PBEsol gives LuAlSi2O7 (No. 5) a Hill-averaged shear modulus GH of 70.73 GPa, an E_Hill of 185.2 GPa, a highest zone-center phonon frequency of the computed cell of 998.8 cm⁻¹, a ΔE_mix vs. C2/m Lu2Si2O7 and C2/m Al2Si2O7 of 0.784 meV/atom, a Poisson's ratio (Hill) of 0.309 and a polycrystalline longitudinal sound velocity of 7.039 km/s.
HSE06 gives the silver indium gallium oxide Ag2InGaO4 (No. 58) a theoretical smallest direct gap of 1.857 eV.
HSE06 predicts that the silver lead sulfide Ag2Pb2S3 (No. 12) has a ⟨dNN⟩ (Ag site, 4-fold coordination) of 2.650 Å.
r2SCAN-L predicts that Hf3TiP4 (P3m1) (at 2.5 GPa) has a mean atomic volume of 17.1 Å³ per atom.
PBEsol gives the cesium gold chloride Cs5AuCl4 (No. 139) an enthalpy of formation of -1.64 eV/atom.
r²SCAN predicts that the lead mercury telluride Pb3HgTe4 (No. 65) has an enthalpy of formation of -0.36 eV/atom.
LDA gives yttrium fluoroselenide (No. 129) (remark: without LO-TO splitting) a highest Γ-point phonon frequency of 322 cm⁻¹.
PBEsol gives the Ta-Mo compound TaMo3 (No. 123) a theoretical energy gap of 0.00 eV.
HSE06 predicts that Cd3Zn3SeTe5 (No. 156) has a theoretical energy gap of 1.18 eV.
LDA gives CdAlAsS (No. 160) a me* of 0.12 m_e.
LDA predicts that the Ba-Ag-Sn compound BaAgSn3 (No. 107) has a N(E) within ~0.2 eV of EF of 0.296 states/eV per atom.
HSE06 gives Al3NAs2 (No. 156) (remark: without LO-TO splitting) a highest Γ-point phonon frequency of 693 cm⁻¹.
r²SCAN predicts that Ga4P3As (No. 156) (+1% biaxial strain in the (11-20) plane) has a theoretical energy gap of 1.35 eV. As measured, GaP0.75As0.25 (alloy, F-43m) has a band gap of 2.12 eV (300 K, indirect, single-crystal epitaxial film, optical measurement).
r2SCAN0 gives chalcopyrite copper gallium sulfide (No. 122) (-0.75% biaxial strain in the (001) plane) a theoretical smallest direct gap of 3.137 eV. In experiments on unstrained CuGaS2 (chalcopyrite, I-42d), the band gap is 2.43 eV (300 K).
HSE06 predicts that Ca2SeTe (P-6m2) has a theoretical energy gap of 3.13 eV.
MS-B86bl predicts that K2BaSrI6 (C2/m) has a mean atomic volume of 51.2 Å³ per atom.
HSE06 predicts that CrC (Fm-3m) (+1.6% biaxial strain in the (110) plane, other dimensions held) has a net magnetization of 0.98 μB/atom.
PBEsol gives Au2SiSb (No. 166) (on the lattice of Au2GeSb) an in-plane ρλ product of 8.166 10⁻¹⁶ Ω m² and an out-of-plane (c-axis) ρλ product of 9.462 10⁻¹⁶ Ω m².
DD-RSH-CAM+SOC predicts that the lanthanum molybdenum nitride LaMoN3 (No. 26) has a theoretical smallest direct gap of 2.191 eV.
MN15-L gives MgCd3S4 (P-43m) (-2.4% biaxial strain in the (001) plane, other dimensions held) a theoretical smallest direct gap of 2.432 eV.
TASK gives rhombohedral graphite (carbon) (-2% uniaxial strain along [11-20]) a theoretical energy gap of 0.00 eV. When unstrained C (phase not stated) is measured, the band gap is 5.3 eV.
PBEsol+SOC predicts that Cu3Au-type Ni3In (-1% uniaxial strain along [110]) has a net magnetization of 0.17 μB/atom.
r2SCAN+D3(BJ)-ATM predicts that SrI2 (P-62m) has a mean high-frequency relative permittivity of 4.213, an orientationally averaged refractive index in the long-wavelength limit of 2.053 and a birefringence Δn (ne − no) of -0.021. Experimentally, SrI2 (Pbca) has a refractive index of 2.05 (at 435 nm, Eu-doped scintillator, at emission maximum).
ωB97X predicts that silver indium telluride (No. 115) (remark: doubtful: the run may have ended in a false, metastable or unconverged electronic or spin state) has a theoretical energy gap of 4.33 eV. When AgInTe2 (I-42d) is measured, the band gap is 1.04 eV.